First-principles data

| Compound | Symmetry | Case | Functional | Remark | Mean atomic volume [Å^3/atom] | measured |
|---|---|---|---|---|---|---|
| Cu$_{2}$TiCaGe | I$\bar{4}$m2 | - | revTPSS | - | 17 | - |
| ordered Zr$_{0.25}$Ti$_{0.75}$S$_{2}$ | R$\bar{3}$m | - | SevenNet-0 (machine-learned potential) | - | 21 | - |
| YLuO$_{3}$ | P2/m | - | DFT (LDA) | - | 13 | - |
| Bi$_{4}$As$_{2}$Se$_{3}$ | P$\bar{3}$m1 | ε_[1$\bar{1}$00] = -2%, uniaxial | SevenNet-l3i5+D3(BJ) (machine-learned potential) | - | 27 | - |
| Pd$_{4}$Ru$_{2}$Sc$_{3}$Zr$_{3}$ | I4/mmm | -1.6% isotropic strain within the (110) plane | DFT-PBEsol | - | 17 | - |
| monoclinic Rb2KCu3Cl6 | C2/m | - | DFT-PBEsol | - | 38 | - |
| Hf$_{4}$SiC$_{2}$S | P$\bar{6}$m2 | - | BEEF-vdW | - | 15 | - |
| RuTa$_{3}$ | P4/mmm | - | PET-OMat-S (machine-learned potential) | - | 17 | - |
| BiCuTe | Pmn2$_{1}$ | - | DFT-PBEsol | - | 25 | - |
| 4H-SiC | P63mc | +1% biaxial strain in the (10-10) plane | GFN1-xTB (tight binding) | - | 11 | unstrained SiC (51-layer polytype, R3m): volume = 10.34 Å³/atom (diffraction) |
| AuAlTe2 | R-3m | - | DFT-r2SCAN | - | 30 | - |
| HfSnSi$_{2}$O$_{8}$ | Cmmm | - | PET-OMAD-S (machine-learned potential) | - | 10 | - |
| Cu$_{2}$La$_{6}$SiGeSe$_{14}$ | P3 | - | PET-MAD-S 1.6 (machine-learned potential) | - | 26 | - |
| La$_{2}$Sc | I4/mmm | - | DFT (LDA) | - | 29 | - |
| PbTiO3 | P21/m | - | DFT-PBEsol | - | 15 | PbTiO3 (P4mm): volume = 12.67 Å³/atom (158 K, diffraction) |
| Zn$_{2}$LaBaSi$_{2}$ | P$\bar{3}$m1 | -2% isotropic strain within the (0001) plane | DFT-PBEsol | - | 23 | - |
| V3PtB4 | Pmmm | - | DFT-r2SCAN | - | 9 | - |
| MnFe2 | Cmcm | -1.2% biaxial strain in the (100) plane | DFT-r2SCAN | - | 10 | - |
| Rb$_{2}$CP$_{2}$ | C2/m | - | PET-OMat-S (machine-learned potential) | - | 34 | - |
| BiCa$_{4}$Se$_{2}$I | I4/mmm | - | WC | - | 29 | - |
| elemental nitrogen (N) | C222$_{1}$ | at 3 GPa | DFT (LDA) | - | 13 | - |
| Ti2IrGe5 | C222 | - | DFT-r2SCAN | - | 16 | - |
| Ti$_{5}$NbC$_{6}$ | P$\bar{3}$m1 | ε_[0001] = +1.5%, uniaxial | DFT-HSE06 | - | 10 | - |
| cesium lead tribromide (CsPbBr$_{3}$) | R$\bar{3}$c | -1.5% isotropic strain within the (0001) plane | DFT-PBEsol | - | 39 | unstrained CsPbBr3 (Pnma): volume = 39.66 Å³/atom (293 K, diffraction) |
| AlCdPSe | R3m | - | PET-MAD-S 1.6 (machine-learned potential) | - | 24 | - |
| monoclinic BaMgB2O5 | C2 | - | DFT-r2SCAN | - | 13 | - |
| NiNbTi$_{2}$ | Cmmm | - | HSEsol | - | 15 | - |
| Mg3BN3 | P63/mmc | +0.75% biaxial strain in the (0001) plane | DFT-PBEsol | - | 13 | unstrained Mg3BN3 (P63/mmc): volume = 12.46 Å³/atom (diffraction) |
| W2Al | I4/mmm | - | DFT-PBEsol | - | 15 | - |
| SnHgCu$_{2}$STe$_{3}$ | Cm | at 3 GPa | SG4 | - | 26 | - |
| VAu | P4/nmm | - | HISS | doubtful: the cell isn't fully relaxed | 17 | - |
| MoSi2 | Cmcm | - | DFT-r2SCAN | - | 14 | MoSi2 (I4/mmm): volume = 13.42 Å³/atom (diffraction) |